Simulation summary

Mo3S4Se2 (space group No. 8), two-dimensional crystal, 2-layer stack
functional: DFT (LDA)
calculated band gap: 1.01 eV

BiSbSe3 (space group Cc), (010) surface, 11.2 Å film
functional: DFT-PBEsol
calculated band gap: 0.86 eV

HfZrPbSiO8 (space group No. 119)
functional: mBJ
calculated band gap: 3.41 eV

osbornite (TiN)
functional: rSCAN
calculated band gap: 0.00 eV
experiment: band gap 0 eV (rock-salt (B1), a metal, no gap)

Sr2HfSnO6(100) (space group No. 87), d_slab = 5.8 Å
functional: DFT-r2SCAN
calculated band gap: 3.55 eV

ordered W0.5Mo0.5Te2 (space group No. 8), two-dimensional crystal, 1L
functional: rVV10
calculated band gap: 1.02 eV

LiPd(11-20) (space group No. 187), d_slab = 8.2 Å
functional: LDA (VWN)
calculated band gap: 0.00 eV

WS2 (space group No. 194), two-dimensional crystal, 1L
functional: DFT-PBE
calculated band gap: 1.92 eV
experiment: WS2 (P63/mmc): optical gap 2.01 eV (nanostructure, 1 layer, photoluminescence)

ordered GaTe0.5Se0.5 (space group No. 160), two-dimensional crystal, 1L
functional: revPBE+D3(BJ)
calculated band gap: 1.31 eV
experiment: GaTe0.5Se0.5 (alloy, monoclinic, C2/m): band gap 1.8 eV (nanostructure, photoluminescence)

Zn3CdTeSe2S (space group No. 8)
functional: DFT-r2SCAN
calculated band gap: 1.33 eV

chalcopyrite ZnSnP2(110) (space group No. 122), d_slab = 7.9 Å
functional: HSE06@PBE
calculated band gap: 1.31 eV
experiment: bulk ZnSnP2 (chalcopyrite, I-42d): band gap 1.64 eV (photoelectrochemical measurement)

ordered Ge0.5Si0.5O2(001) (space group No. 14), d_slab = 4.7 Å
functional: DFT-PBE
calculated band gap: 4.33 eV

TaTe2, two-dimensional crystal
functional: DFT-HSE06
calculated band gap: 0.00 eV

akimotoite (MgSiO3) (space group R-3), (11-20) surface, 4.7 Å film
functional: HSE06@PBE
calculated band gap: 5.67 eV
experiment: bulk MgSiO3 (enstatite, Pbca): band gap 8.8 eV (300 K, normal-incidence specular reflectance)

SnGeO4 (space group I-4m2)
functional: DFT-r2SCAN
calculated band gap: 2.00 eV

ordered CdTe0.75S0.25 (space group No. 215)
functional: HSE06@PBE
calculated band gap: 1.41 eV